Calculated properties

Compound, Space group, System, measured, Theory, Result
delta-HfN, -, at 10 gigapascals, -, DFT-PBE, density of states within about 0.2 eV of the Fermi level 0.286 states/eV per atom; mean Fermi velocity 11.54 10⁵ m/s
ordered Cd0.25Hg0.75Te, #215, -, -, PET-OMAD-S (machine-learned potential), shear modulus (Hill average) 9.81 GPa; Young's modulus (Hill average) 27.12 GPa; highest zone-centre vibration of the computed cell 142.3 cm⁻¹; energy of mixing from CdTe and HgTe in the F-43m structure 2.741 meV/atom; Poisson's ratio (Hill average) 0.382; longitudinal speed of sound in a polycrystal 2.639 km/s
Mg3Lu2Sc, P-3m1, -, -, DFT (LDA), formation energy 0.0 eV per atom
ScAuGe, #186, "biaxial ε∥ = +0.5%, (0001) plane", unstrained ScAuGe (P63mc): volume 18.34 Å³/atom (diffraction), PET-OMAD-S (machine-learned potential), volume 18 Å³ per atom
AlBAs2, #160, at 10 gigapascals, -, PBE+D3(BJ), volume 17 Å³ per atom
ScAg2Ga, #225, -, -, PET-OMAD-S (machine-learned potential), shear modulus (Hill average) 16.24 GPa; Young's modulus (Hill average) 46.09 GPa; elastic constant C11 97.13 GPa; elastic constant C12 93.85 GPa; elastic constant C44 46.55 GPa; Poisson's ratio (Hill average) 0.419
AuAg2In, #164, -, -, AM05, formation energy 0.0 eV per atom
rock-salt CaS, Fm-3m, "+1.5% biaxial strain in the (001) plane, other dimensions held", unstrained CaS (Fm-3m): band gap 4.4 eV (indirect), GW (G0W0@PBE), calculated band gap 4.1 eV